Computed values

With DFT (PBEsol), we obtain for Ta6AuCu (space group Pm-3) a computed bandgap energy of 0.00 eV. Calculations on InAl3Sb4 (space group Pm) (at 0.5 GPa) with DFT (PBEsol) yield a computed bandgap energy of 0.71 eV. Calculations on GeSiO4 (space group Cmmm) (on the lattice of SnSiO4) with GW (G0W0@PBEsol) yield a computed bandgap energy of 2.95 eV. Calculations on TaNbO5 (space group Pm) (+3% biaxial strain in the (001) plane) with DFT (PBEsol) yield a computed bandgap energy of 1.40 eV. Calculations on Ga2Al3NP4 (space group Cm) (-1.5% biaxial strain in the (100) plane) with DFT (PBEsol) yield a computed bandgap energy of 0.94 eV. Calculations on In2GeSiO7 (space group Cm) with PBE0@PBE yield a computed bandgap energy of 5.01 eV. With DFT (PBE), we obtain for B2 MgAu (space group Pm-3m) (-1.5% biaxial strain in the (111) plane) a computed bandgap energy of 0.00 eV. Calculations on KScHf2O6 (space group Amm2) with LAK yield a computed bandgap energy of 4.00 eV. With HSE06@PBE, we obtain for InAl3N4 (space group Pm) a computed bandgap energy of 3.33 eV. With DFT (LDA), we obtain for YSc4AlN6 (space group Cm) (remark: doubtful: the gap is so narrow that the bands may be crossed or inverted) a computed bandgap energy of 0.07 eV. With DFT (r2SCAN), we obtain for Li4Cd2SnGeS8 (space group Pm) a computed bandgap energy of 2.61 eV. Calculations on a sheet of Sn3SSe5 (+1% biaxial strain in its plane) with revPBE yield a computed bandgap energy of 1.01 eV. Calculations on HfTi3NbN5 (space group R3m) (+0.5% biaxial strain in the (0001) plane) with DFT (LDA) yield a computed bandgap energy of 0.00 eV. Calculations on InGa5N6 (space group Cm) (on the lattice of InAl5N6) with HSE06@PBE yield a computed bandgap energy of 2.98 eV. Calculations on Cs4Au6S5 (space group P31m) (+4.5% biaxial strain in the (0001) plane, other dimensions held) with DFT (PBEsol) yield a computed bandgap energy of 2.27 eV. In the lab, unstrained Si3N4 (amorphous) shows a band gap of 5.0 eV (298 K). Calculations on beta-silicon nitride (+1% uniaxial strain along [0001]) with DFT (PBEsol) yield a computed bandgap energy of 3.96 eV. Calculations on Hf2SeTe3 (space group P3m1) (at 6 GPa) with hybrid DFT (HSE06) yield a computed bandgap energy of 0.00 eV. Calculations on BaSrZr2O6 (space group Pmm2) (-3% uniaxial strain along [100], other dimensions held) with HSE06@PBE yield a computed bandgap energy of 5.24 eV. As measured, GeBi4Te7 (P-3m1) has a band gap of 0.17 eV (layered, alternating Bi2Te3 quintuple and GeBi2Te4 septuple layers, PbBi4Te7 type, single crystal, 23 K, ARPES). With DFT (LDA), we obtain for GeBi4Te7 (space group P-3m1) a computed bandgap energy of 0.41 eV. With hybrid DFT (HSE06), we obtain for SnGe (space group P63mc) a computed bandgap energy of 0.00 eV. With hybrid DFT (HSE06), we obtain for R-phase bismuth ferrite (-1.5% biaxial strain in the (0001) plane) a computed bandgap energy of 3.35 eV. Calculations on ScInN2 (space group R-3m) (-3.6% biaxial strain in the (0001) plane) with DFT (LDA) yield a computed bandgap energy of 1.41 eV. Calculations on In4PAs2Sb (space group Pm) with mBJ (remark: doubtful: so small a gap may close between the k-points) yield a computed bandgap energy of 0.04 eV. Calculations on TiCoSi (space group P-62m) (+1.5% uniaxial strain along [0001]) with DFT (PBE) yield a computed bandgap energy of 0.00 eV.